First-principles data

Compound; Symmetry; Case; expt.; Theory; Remark; Result
Cs2CdSnTeSe3; P21; -; -; PBEsol; -; atomic volume 34 Å³/atom
RhAgSe2; R-3m; -; -; PBEsol; without LO-TO splitting; highest-frequency Γ mode without LO–TO splitting 216 cm⁻¹
manganese dihydride; I4/mmm; at 10 gigapascals; -; r2SCAN; not the ground state; "DOS near EF (about ±0.4 eV) 0.335 states/eV per atom; largest single-site spin moment (m_max) 2.890 Bohr magnetons"
Sc2TiN3; P-3m1; on the lattice of Sc2HfN3; -; PBEsol; -; DOS near EF (about ±0.2 eV) 0.250 states/eV per atom
cadmium cyanamide; R-3m; (0001)-plane biaxial strain: -1.6%; -; r2SCAN; -; conduction-band effective mass 0.70 m0
cubic cobalt monogermanide; -; (111)-plane biaxial strain: -0.75%; -; optPBE-vdW; -; atomic volume 12 Å³/atom
CsRbLa2O4; P-6m2; -3% uniaxial strain along [1-100]; -; LDA; -; "strain energy 7.281 meV atom⁻¹; σ (uniaxial, tension positive) -3.917 GPa"
MgSn5O6; P4mm; at 6 GPa; -; rev-vdW-DF2; -; volume change -13.84 %
IrHgF6; R-3; -; -; r2SCAN+D3(BJ); -; atomic volume 14 Å³/atom
Sc2NO; R-3m; -; -; PBEsol; -; atomic volume 11 Å³/atom
C4Cl3CoO4Sn; R3; -; -; r2SCAN+rVV10; -; computed band gap 3.1 eV
SnZr2Se6; P-31m; -; -; LDA; doubtful: it includes the strain energy of another functional's geometry; heat of formation -0.9 eV/atom
AgCo; R-3m; (0001)-plane biaxial strain: -0.8%; -; EAM (force field); -; "strain energy 1.607 meV atom⁻¹; half-trace of the in-plane stress tensor (compression negative) -2.280 GPa"
Ge5Si10C; P3m1; -; -; MACE-MPA-0 (machine-learned potential); -; bulk modulus 74 GPa
Al4Sc2InN7; R3m; -; -; GW (G₀W₀@HSE06); -; computed direct gap Eg,dir 3.019 eV
GaFe6Ta; P4/mmm; uniaxial strain ∥ [001]: -3%; -; PBEsol; -; "DOS near EF (about ±0.2 eV) 0.909 states/eV per atom; spin polarisation near the Fermi level -43.80 %; largest single-site spin moment (m_max) 2.100 Bohr magnetons; strain energy 4.473 meV atom⁻¹; σ (uniaxial, tension positive) -3.131 GPa"
InNi6; R-3; -; -; PBEsol; -; softest optical mode frequency at q = 0 (negative if unstable) 48.04 cm⁻¹
zeta-Zn13Fe; -; (001)-plane biaxial strain: -1.2%; -; r2SCAN; -; "DOS near EF (about ±0.4 eV) 0.272 states/eV per atom; half-trace of the in-plane stress tensor (compression negative) -2.383 GPa"
RhMn3Ti4; P4/mmm; -; -; LDA; -; DOS near EF (about ±0.2 eV) 0.850 states/eV per atom
NiRu8MoTa2; P3m1; -; -; PET-OMat-S (machine-learned potential); -; softest optical mode frequency at q = 0 (negative if unstable) -111.4 cm⁻¹
paraelectric barium aluminate; -; uniaxial strain ∥ [0001]: -1.2%; unstrained BaAl2O4 (P6322): volume = 14.82 Å³/atom (diffraction); r2SCAN; -; atomic volume 15 Å³/atom
Cd7S6Te; R-3m; -; -; r2SCAN; -; computed band gap 0.0 eV
RuY; Pm-3m; under uniaxial strain of -2.25% in the [111] direction, other dimensions fixed; -; SevenNet-l3i5 (machine-learned potential); -; "strain energy 4.307 meV atom⁻¹; σ (uniaxial, tension positive) -3.133 GPa"
Co3NbSi2; P4/mmm; at the lattice parameters of NbCo3Al2; -; PBEsol; -; net spin moment 0.2 Bohr magnetons per atom
YAB (YAl3B4O12); R32; at 12 GPa; YAl3B4O12 (R32) at ambient pressure: volume = 9.03 Å³/atom (diffraction); r2SCAN; -; atomic volume 9 Å³/atom
arsenic monosulfide; C2/m; -; AsS (P21/c): volume = 25.13 Å³/atom (293 K, diffraction); rVV10; -; atomic volume 24 Å³/atom
triiron aluminide; Fm-3m; -; formation enthalpy = -78 kJ/mol, or -0.202 eV/atom (assessed experimental data); optB88-vdW; doubtful: it includes the strain energy of another functional's geometry; heat of formation -0.2 eV/atom
H4Pb2CuO4Br2; P4mm; -; -; SevenNet-l3i5 (machine-learned potential); -; softest optical mode frequency at q = 0 (negative if unstable) 41.40 cm⁻¹
ordered In0.5Ga0.5P0.25Sb0.75; P3m1; -; -; r2SCAN; -; "cell parameter a 4.361 angstrom; lattice constant c 14.46 angstrom; volumetric mass density 5.334 g/cm^3; ⟨dNN⟩ 2.652 angstrom; smallest first-neighbour distance of gallium 2.596 angstrom; longest Ga bond length in the first coordination shell 2.680 angstrom"
GaAgTi; P63/mmc; (0001)-plane biaxial strain: +1%; -; r2SCAN; -; "DOS near EF (about ±0.2 eV) 0.861 states/eV per atom; half-trace of the in-plane stress tensor (compression negative) 2.625 GPa"
PdLa2; Pnma; -; -; r2SCAN; -; heat of formation -0.6 eV/atom
HfCoSi; Pnma; -; -; rMS-RPBEl; -; DOS near EF (about ±0.4 eV) 0.651 states/eV per atom